Calculated properties

| formula | symmetry | case | experiment | functional | remark | result |
|---|---|---|---|---|---|---|
| B2 RuTi | Pm$\bar{3}$m, #221 | - | a = 3.067 Å (B2) | r2SCAN | - | lattice constant a 3.066 Å |
| polar Pca2₁ phase of HfO$_{2}$ with 12.5 cat.% Lu and 12.5 cat.% Nb | - | relaxed lattice parameters and positions (zero stress), one Hf$_{24}$Lu$_{4}$Nb$_{4}$O$_{64}$ SQS, no configurational averaging | - | r²SCAN+rVV10 | not checked against measurements | lattice constant a 5.239 Å; lattice constant b 5.024 Å; lattice constant c 5.055 Å |
| polar orthorhombic (Pca21) Hf0.5Zr0.5O2 with Ce on 12.5% of the cation sites | - | (001) film at -2% biaxial strain, one quasi-random Hf14Zr14Ce4O64 cell | - | PBEsol | not checked against measurements | lattice constant a 5.171 Å; lattice constant b 4.985 Å; lattice constant c 5.191 Å |
| L12 Ag$_{3}$Mg | - | - | a = 4.109 Å (diffraction) | RPBE | - | lattice constant a 4.220 Å |
| B1 BiLa | - | - | a = 6.58 Å (rock salt) | r2SCAN | without dispersion, so weakly bound layers or chains may lie too far apart | lattice constant a 6.662 Å |
| rock salt GaN with In on 33.3% of the cation sites | - | stress-free, one quasi-random Ga32In16N48 cell | - | LDA | not checked against measurements | lattice constant a 4.400 Å |
| Y-Rh compound YRh$_{5}$ | P6/mmm, #191 | - | a = 5.141, c = 4.294 Å | r2SCAN | the lattice has imaginary phonons at 295 K in one or more functionals | lattice constant a 5.1831 Å; lattice constant c 4.2907 Å |
| LaScO$_{3}$ perovskite | - | (001) epitaxial film at a biaxial misfit strain of +2%, P21/m phase, pseudocubic axes chosen so that a ≤ b | - | LDA | not checked against measurements | lattice constant a 4.073 Å; lattice constant b 4.073 Å; lattice constant c 3.937 Å; volume per formula unit 65.29 Å³; mean bond angle at the anions that join octahedra 148.0 degrees; largest deviation of a cell angle from 90° 1.3 degrees |
| Heusler AlHfCu$_{2}$ | Fm$\bar{3}$m, #225 | - | a = 6.172 Å (L2_1 (Heusler)) | RPBE | - | lattice constant a 6.2708 Å |
| vacancy-compensated Y-doped Pca2₁ HfO$_{2}$, Y on 6.25% of cation sites and vacancies on 1.56% of O sites | - | (111) growth plane, +1% biaxial strain, disorder represented by a single quasi-random Hf$_{30}$Y$_{2}$O$_{63}$ supercell | - | r2SCAN | not checked against measurements | lattice constant a 5.280 Å; lattice constant b 5.068 Å; lattice constant c 5.109 Å |
| wurtzite-type Ga$_{0.75}$Sc$_{0.25}$N with yttrium substituted on 2.08% of the cation sites | - | relaxed lattice parameters and positions (zero stress), one Ga$_{35}$Sc$_{12}$YN$_{48}$ SQS, no configurational averaging | - | HSE06 | not checked against measurements | lattice constant a 3.286 Å; lattice constant c 5.211 Å |
| cubic AlP | - | - | a = 5.451 Å (sphalerite, 298 K) | r2SCAN | - | lattice constant a 5.473 Å |
| Mg/Nb co-doped rocksalt GaN with 33.3% Mg and 16.7% Nb on the cation sites | - | relaxed lattice parameters and positions (zero stress), one Ga$_{24}$Mg$_{16}$Nb$_{8}$N$_{48}$ SQS, no configurational averaging | - | LDA | not checked against measurements | lattice constant a 4.267 Å |
| hafnium nickel silicide HfNi$_{2}$Si$_{2}$ | I4/mmm, #139 | - | - | r2SCAN | - | lattice constant a 3.7226 Å; lattice constant c 9.6269 Å |
| vacancy-compensated Cd-doped Pca2₁ HfO$_{2}$, Cd on 6.25% of cation sites and vacancies on 3.12% of O sites | - | relaxed lattice parameters and positions (zero stress), one Hf$_{30}$Cd$_{2}$O$_{62}$ SQS, no configurational averaging | - | r2SCAN | not checked against measurements | lattice constant a 5.250 Å; lattice constant b 5.028 Å; lattice constant c 5.098 Å |
| layered hexagonal GaN alloyed with Gd (33.3% of the cation sublattice), flat layers imposed | - | relaxed lattice parameters and positions (zero stress), one Ga$_{32}$Gd$_{16}$N$_{48}$ SQS, no configurational averaging | - | r2SCAN | not checked against measurements | lattice constant a 3.552 Å; lattice constant c 4.961 Å |